Calculated properties

* breithauptite (NiSb) [P63/mmc]: revTPSS volume 17.1 Å³/atom; vs measured: volume = 17.28 Å³/atom (diffraction)
* orthorhombic Ga4Se3 [Pnnm, No. 58]: r²SCAN+rVV10 net moment 0.00 μB/atom
* tetragonal Nb4Fe4Si7 [I4/mmm, No. 139]: r²SCAN density 6.63 g/cm³, energy above competing phases -25 meV/atom, cohesive energy 5.67 eV/atom, states at Fermi level 0.50 per eV per atom
* In2GeSe4 [C2/m]: HSE06 with spin-orbit coupling where it matters, averaged at 300 K, over all directions mean hole mass in HSE06 0.32 mₑ
* tetragonal LaAlGe [I4_1md, No. 109]: r²SCAN, from the Fermi surface mean plasma frequency 1.38 eV
* Li4ZrO4 [Cmcm]: HSE calculated band gap 6.15 eV
* rocksalt SrO, He at an interstitial site: r²SCAN change of the cell's net moment with one He atom added 0.00 μB
* Mg4HfN4 [Cmcm]: r²SCAN calculated band gap 2.29 eV
* tetragonal Mg2SnGeP4 [I-4, No. 82], Ti-for-Ge substitution: the study of a defect (r²SCAN, along one configuration coordinate) width of the defect's emission band at half its height, at 300 K 0.18 eV
* tetragonal Pd6SnBi2 [I4mm, No. 107]: r²SCAN energy of formation -0.35 eV/atom
* trigonal PbCu2SiS4 (10-10) surface [P3_221, No. 154]: r²SCAN surface energy 0.36 J/m2
* orthorhombic Sc12Ni5Al (100) surface [Immm, No. 71], ISPIN = 1: r²SCAN surface energy 1.32 J/m2
* monoclinic LiBa3Sn3 [C2/m, No. 12]: r²SCAN+rVV10 energy of formation -0.77 eV/atom
* ZrCu4Si2 [P42/mnm]: r²SCAN volume 13.4 Å³/atom
* orthorhombic WIr2 (010) surface [Cmcm, No. 63]: r²SCAN surface energy 3.05 J/m2
* rhombohedral MgC2S2O6F6 [R-3, No. 148]: r²SCAN+rVV10 energy of formation -1.80 eV/atom
* tetragonal Nb2B [I4/mcm, No. 140]: r²SCAN+rVV10 shear modulus 159 GPa, Young's modulus 389 GPa
* monoclinic TeSO4 [Cc, No. 9]: r²SCAN, harmonic lowest optical phonon at Γ (negative if imaginary) by r2SCAN 78 cm⁻¹, highest phonon at Γ without the LO shift by r2SCAN 1028 cm⁻¹, lowest phonon among the waves that double the cell (negative if imaginary) by r2SCAN 37 cm⁻¹, most imaginary phonon (negative, or 0 if there is none) by r2SCAN 0 cm⁻¹, top of the phonon spectrum by r2SCAN 1085 cm⁻¹, mean phonon frequency by r2SCAN 389 cm⁻¹
* Sc3CO2 [Immm]: r²SCAN bulk modulus 182 GPa
* monoclinic Cu5Sn2Te7 (31-1) surface [C2, No. 5]: r²SCAN surface energy 0.37 J/m2
* orthorhombic SiSe [Pmna, No. 53]: r²SCAN net moment 0.00 μB/atom
* triclinic Er4Zr3O12 [P-1, No. 2], O-on-Zr antisite defect: r²SCAN, against HSE06's band edges (remark: 4f levels left out) defect's donor level, below the conduction-band bottom 4.50 eV, defect's acceptor level, above the valence-band top 1.34 eV, defect's deepest level, from the nearer band edge 2.71 eV
* orthorhombic ScBC [Cmcm, No. 63]: r²SCAN+rVV10 net moment 0.00 μB/atom
* Fe2Al2S5 [P2/c]: r²SCAN+rVV10 volume 18.9 Å³/atom